Simulation summary

## TiN [P63/mmc]
GFN1-xTB (tight binding) results
volume: 10 Å³ per atom
experiment: TiN (Fm-3m): volume = 9.51 Å³/atom (diffraction)

## rubidium carbide RbC8 [P6/mmm], (0001) in-plane biaxial strain of -1%
GGA-PBE results
density of states within about 0.2 eV of the Fermi level: 0.234 states/eV per atom
mean in-plane stress, positive in tension: -6.487 GPa

## rubidium lead tin chloride Rb2PbSnCl6 [P4/mmm]
PET-OMat-S+D3(BJ) (machine-learned potential) results
volume: 35 Å³ per atom

## pyrite-type MgTe2, (111) in-plane biaxial strain of -1.5%
MACE-MPA-0 (machine-learned potential) results
energy relative to the unstrained cell: 3.309 meV/atom
mean in-plane stress, positive in tension: -1.218 GPa

## 2H-CuGaO2 [P63/mmc]
GGA-PBEsol results
lowest optical phonon at the zone centre (negative if imaginary): 54.26 cm⁻¹
mean electronic relative permittivity: 5.931
long-wavelength refractive index (mean over directions): 2.435

## zinc-blende SiGe
GFN1-xTB (tight binding) results
remark: without LO-TO splitting
highest zone-center phonon: 332 cm⁻¹
experiment: Si0.5Ge0.5 (diamond-type random alloy, Fd-3m): highest zone-centre phonon = 490 cm⁻¹ (film, 300 K, Raman scattering)

## GeSi3C4 [Cm], -1% biaxial strain in the (001) plane
PET-MAD-S 1.6 (machine-learned potential) results
volume: 11 Å³ per atom

## ScInSi2O7 [C2]
SevenNet-l3i5 (machine-learned potential) results
formation energy: -2.7 eV per atom

## hexagonal Nd2O3, (0001) in-plane biaxial strain of +1%
GGA-PBEsol results
volume: 15 Å³ per atom
experiment: unstrained Nd2O3 (P321): volume = 15.35 Å³/atom (diffraction)

## TiP [Fm-3m], started as C2/m
DFT-LDA results
remark: doubtful
energy relative to the P63/mmc structure: -64.56 meV/atom

## GaInSeTe [R3m], (0001) in-plane biaxial strain of +2.4%
PET-OMat-S+D3(BJ) (machine-learned potential) results
remark: without LO-TO splitting
highest zone-center phonon: 240 cm⁻¹

## magnesium titanium tin oxide Mg2TiSnO6 [R3]
SevenNet-0 (machine-learned potential) results
formation energy: -2.5 eV per atom